Compound; Space group; Functional; Remark; Result; experimental value
monoclinic Ce2Rb3ScTe6; #12; DFT-HSE06; -; calculated minimum direct energy gap 2.55 eV; -
trigonal F6MgNiZn; #163; DFT-HSE06; -; calculated minimum direct energy gap 6.55 eV; -
triclinic C9H9N5O; #2; DFT-HSE06; -; "calculated minimum direct energy gap 2.47 eV; calculated energy gap including spin-orbit interaction 2.47 eV"; -
tetragonal tungsten(VI) oxytetrachloride; #79; DFT-HSE06; -; "calculated minimum direct energy gap 3.00 eV; calculated energy gap including spin-orbit interaction 2.86 eV; calculated smallest direct gap including spin–orbit coupling (SOC) 2.89 eV"; -
orthorhombic cadmium orthogermanate; #70; DFT-HSE06; -; "calculated minimum direct energy gap 2.86 eV; calculated energy gap including spin-orbit interaction 2.67 eV"; Cd2GeO4 (Pnma): band gap 3.15 eV (powder, photoelectrolysis spectra)
Rb3PrTb2Se6; C2/m; DFT-HSE06; 4f levels left out; calculated minimum direct energy gap 3.13 eV; -
double perovskite barium indium tantalate; -; GW (G0W0@r2SCAN); -; "calculated minimum direct energy gap 6.38 eV; VBM quasiparticle weight Z 0.76; Z(CBM) 0.81; calculated energy gap including spin-orbit interaction 6.30 eV; calculated smallest direct gap including spin–orbit coupling (SOC) 6.30 eV"; -
cubic BiO6Sr2Y; #225; DFT-r2SCAN; -; "calculated minimum direct energy gap 3.09 eV; calculated energy gap including spin-orbit interaction 3.11 eV"; -